Calculated properties

TPSS run on Si₄GeSn₃ [P2] finished: average DOS within approximately ±0.2 eV of the Fermi level = 0.029 states/eV per atom
PET-OMat-S (machine-learned potential) run on SiO₂ [P6₄22], -1.2% strain applied along the [11̄00] axis finished: cell volume per atom = 14.0 Å^3/atom; vs experiment: unstrained SiO2 (P6222): volume = 13.23 Å³/atom (diffraction)
SCAN run on In₄SSeTe₄ [C2/m], at 4 gigapascals finished: average DOS within approximately ±0.2 eV of the Fermi level = 0.297 states/eV per atom
PBE0@PBE run on Ga2AlN3 [P3m1] finished: calculated minimum direct band gap = 4.072 eV; vs experiment: Ga2AlN3 (alloy, P63mc): band gap = 4.09 eV (film, photoluminescence peak)
MACE-MPA-0 (machine-learned potential) run on CdSn₅O₆ [Cm] finished: cell volume per atom = 18.9 Å^3/atom
r²SCAN run on LaPd3B [Pm-3m], at 4 GPa finished: calculated energy band gap = 0.00 eV
PBE run on Ag₄CuNiSn₂ [Pmm2] finished: formation energy per atom = 0.05 eV per atom
Tersoff (force field) run on Ge3Si [Pmn21], -0.75% uniaxial strain along [001] finished: cell volume per atom = 21.8 Å^3/atom